## ilmenite cobalt metatitanate
r2SCAN+D3 results
remark: without LO-TO splitting
highest Γ-point phonon frequency: 685 cm⁻¹
experimental value: highest zone-centre phonon = 693 cm⁻¹ (ilmenite, single crystal, 300 K, polarized Raman scattering)

## zircon lutetium vanadate
LDA results
maximum Gamma-point phonon wavenumber with the LO-TO correction: 977 cm⁻¹

## CaSnSiO5 [C2/c]
r2SCAN+D3 results
high-frequency relative permittivity: 3.21

## ZrSe3 [P21/m], on the r2SCAN+D4 structure
r²SCAN results
remark: of the electrons alone, at long wavelengths
index of refraction (n): 3.00
birefringence: 0.806

## pyrite-type NiS2 [Pa-3]
LDA results
m_spin(Ni): 0.00 Bohr magnetons
experimental value: ordered moment = 1.2 μB (pyrite, for Ni, antiferromagnetic moment)

## CsBiGeS4 [P21/c]
vdW-DF3-opt2 results
V/N: 28.1 A^3/atom
experimental value: volume = 28.72 Å³/atom (153 K, diffraction)

## AlVTe2O8 [P21/c]
vdW-DF3-opt2 results
E_form: -1.99 eV/atom

## pyrophanite (MnTiO3) [R-3]
HSEsol results
remark: without LO-TO splitting
highest Γ-point phonon frequency: 708 cm⁻¹
experimental value: highest zone-centre phonon = 684 cm⁻¹ (ilmenite, ceramic, 300 K, Raman spectroscopy)